Computed values

* Sb (#194): PBEsol (remark: without LO-TO splitting) highest zone-center phonon frequency 78 cm-1; vs experiment: Sb (R-3m): highest zone-centre phonon = 150 cm⁻¹ (at room temperature, by Raman spectroscopy, on crystalline antimony of 99.999% purity)
* L10 FePd, at 10 GPa: MEAM (force field) (remark: without LO-TO splitting) highest zone-center phonon frequency 193 cm-1
* TaWMoP3 (P-6): PET-OMAD-S (machine-learned potential) (remark: without LO-TO splitting) highest zone-center phonon frequency 403 cm-1
* dhcp Co: EAM (force field) (remark: without LO-TO splitting) highest zone-center phonon frequency 318 cm-1
* ordered Ga0.2Al0.8As (#44): PET-MAD-S 1.6+D3(BJ) (machine-learned potential) (remark: without LO-TO splitting) highest zone-center phonon frequency 377 cm-1
* TiBiAl2O6 (#123): MACE-MPA-0 (machine-learned potential) (remark: without LO-TO splitting) highest zone-center phonon frequency 854 cm-1
* HfO2 (P42/nmc), at 12 GPa: PBEsol (remark: without LO-TO splitting) highest zone-center phonon frequency 714 cm-1; vs experiment: HfO2 (P21/c) at ambient pressure: highest zone-centre phonon = 773 cm⁻¹ (Raman scattering)
* PtNiSi (#216), at 5 GPa: MACE-MPA-0 (machine-learned potential) (remark: without LO-TO splitting) highest zone-center phonon frequency 263 cm-1